Q: What does r2SCAN+rVV10 give for UH₂Br [R3̄m, #166]?
A: The V/N is 16.8 Å³/atom.

Q: What does r2SCAN give for a statistically disordered mixed crystal of GdₓEr₁₋ₓPdSi (x = 0.5) [Pmmn, #59]?
A: The V/N is 18.7 Å³/atom.

Task: estimate the r2SCAN+rVV10 result for Ta₂AgF₁₂ [P1̄, #2].
Answer: V/N 13.9 Å³/atom
As measured, it has a volume of 14.84 Å³/atom (diffraction).

Q: What does r2SCAN+rVV10 give for a statistically disordered mixed crystal of CdₓGe₁₋ₓTe (x = 0.943) [F4̄3m, #216]?
A: The V/N is 34.8 Å³/atom.

Q: What does r2SCAN+rVV10 give for a random alloy of Ge0.756Cd0.244Te [R3m]?
A: The V/N is 27.3 Å³/atom.

Q: What does r2SCAN give for α-Sr₂GeN₂?
A: The V/N is 18.6 Å³/atom.
Experimentally, Sr2GeN2 (P42/mbc) has a volume of 18.74 Å³/atom (diffraction).

Q: What does r2SCAN give for Ba₂YbB₂O₆Cl [P2₁/m, #11]?
A: The V/N is 15.7 Å³/atom.
Experimentally, it has a volume of 15.70 Å³/atom (diffraction).

Task: estimate the r2SCAN+rVV10 result for Bi₆AgS₉ [C2/m, #12].
Answer: V/N 25.1 Å³/atom
Experimentally, it has a volume of 25.48 Å³/atom (diffraction).

Q: What does r2SCAN+U give for clinopyroxene FeCaGe₂O₆?
A: The V/N is 12.2 Å³/atom.

Task: estimate the r2SCAN result for a random alloy of CuAl0.643B0.357Se2 [I-42d].
Answer: V/N 19.8 Å³/atom

Task: estimate the r2SCAN+rVV10 result for a statistically disordered mixed crystal of As₂S₂.₂₅Se₀.₇₅ [P2₁/c, #14].
Answer: V/N 24.3 Å³/atom

Task: estimate the r2SCAN result for SrGd2O4 [Pnma].
Answer: V/N 15.1 Å³/atom
In experiments on it, the volume is 15.12 Å³/atom (diffraction).

Q: What does r2SCAN give for a statistically disordered mixed crystal of (InₓGd₁₋ₓ)₂O₃ (x = 0.125) [Ia3̄, #206]?
A: The V/N is 15.4 Å³/atom.

Q: What does r2SCAN give for NbTi₅O₁₂ [C2/m, #12]?
A: The V/N is 10.7 Å³/atom.

Task: estimate the r2SCAN result for a statistically disordered mixed crystal of CdSi(As₁₋ₓPₓ)₂ (x = 0.107) [I4̄2d, #122].
Answer: V/N 23.6 Å³/atom

Q: What does r2SCAN give for Ba2CuF6 [I4/mmm]?
A: The V/N is 14.9 Å³/atom.
Experimentally, Ba2CuF6 (Cmce) has a volume of 15.09 Å³/atom (diffraction).

Task: estimate the r2SCAN result for a statistically disordered mixed crystal of Zr₂.₅Y₂.₅Si₃ [P6₃/mcm, #193].
Answer: V/N 21.7 Å³/atom

Q: What does r2SCAN+rVV10 give for aluminum monosulfide (AlS) [R3̄m, #166]?
A: The V/N is 21.9 Å³/atom.

Task: estimate the r2SCAN+rVV10 result for Nb(HPO3)2 [P-1].
Answer: V/N 12.0 Å³/atom

Q: What does r2SCAN+rVV10 give for a statistically disordered mixed crystal of SnSe₁₋ₓTeₓ (x = 0.625) [Pnma, #62]?
A: The V/N is 30.5 Å³/atom.

Q: What does r2SCAN give for a statistically disordered mixed crystal of Zr₂NiP₀.₅As₁.₅ [P6₃/mmc, #194]?
A: The V/N is 17.1 Å³/atom.

Task: estimate the r2SCAN result for a statistically disordered mixed crystal of AlₓTi₁₋ₓN (x = 0.938) [P6₃mc, #186].
Answer: V/N 10.5 Å³/atom

Q: What does r2SCAN+rVV10 give for a statistically disordered mixed crystal of (SbₓBi₁₋ₓ)₂Se₃ (x = 0.375) [Pnma, #62]?
A: The V/N is 28.2 Å³/atom.

Q: What does r2SCAN give for a statistically disordered mixed crystal of In₄.₅Sc₁.₅WO₁₂ [R3̄, #148]?
A: The V/N is 12.1 Å³/atom.